Compound, Space group, System, Theory, Remark, Volume per atom [Å³ per atom], observed
SnSi3, P-6m2, +1% uniaxial strain along [0001], GFN1-xTB (tight binding), -, 24.3, -
LuNi4Ge, F-43m, -, HSE12s, -, 13.1, -
SrAuIn2Ge, I4mm, -, DFT (LDA), -, 23.4, -
wurtzite-stannite MgCu2SiS4, -, -1.2% isotropic strain within the (010) plane, SevenNet-l3i5 (machine-learned potential), -, 18.8, "unstrained MgCu2SiS4 (Pmn21): volume = 18.83 Å³/atom (293 K, diffraction)"
HfZr3S3Se5, P3m1, -, HSE06+D3(BJ), -, 22.8, -
BaCa4O5, C2/m, -, SevenNet-0 (machine-learned potential), -, 15.8, -
Li2AlGaS3Se, P1, -, DFT (r2SCAN), -, 20.7, -
Au2AgAl, P4/mmm, -, r2SCAN+D3(BJ), -, 16.4, -
RbGaBiH, P3m1, -, DFT (PBEsol), -, 27.1, -
Nb2AlSiGe, Imm2, -, r2SCAN+SOC, -, 15.9, -
Na2PbSnCl6, R3, -, DFT (PBEsol), -, 28.0, -
Bi2Te3S, P1, -, DFT (PBEsol), -, 32.5, -
GaN, P4_2/mnm, -, AM05, -, 11.9, GaN (P63mc): volume = 11.52 Å³/atom (diffraction)
Zr4N3, R-3m, -, SOGGA, -, 13.5, -
AuCoS2, R-3m, -, CAM-B3LYP, -, 17.1, -
Y6AlCr2N3, C2/m, -, PET-OMat-S (machine-learned potential), not the ground state, 20.0, -
Cd4SnSe5, I4/mmm, +1% uniaxial strain parallel to [110], HISS, -, 23.7, -
CaCd4Zn2, I4/mmm, -, MACE-MPA-0 (machine-learned potential), -, 21.7, -
TiPd2, I4/mmm, -, WC, -, 15.0, -
Pt3Li2, P-3m1, -, DFT (r2SCAN), -, 14.0, -
LiNi, R-3m, -, DFT (r2SCAN), -, 12.5, -
Mg2Te3O, P21, -, DFT (PBEsol), -, 25.9, -
KBiTi2O6, P4mm, -, DFT (r2SCAN), -, 12.7, -
Ti5Ru3, P4/mmm, -, hybrid DFT (HSE06), -, 14.8, -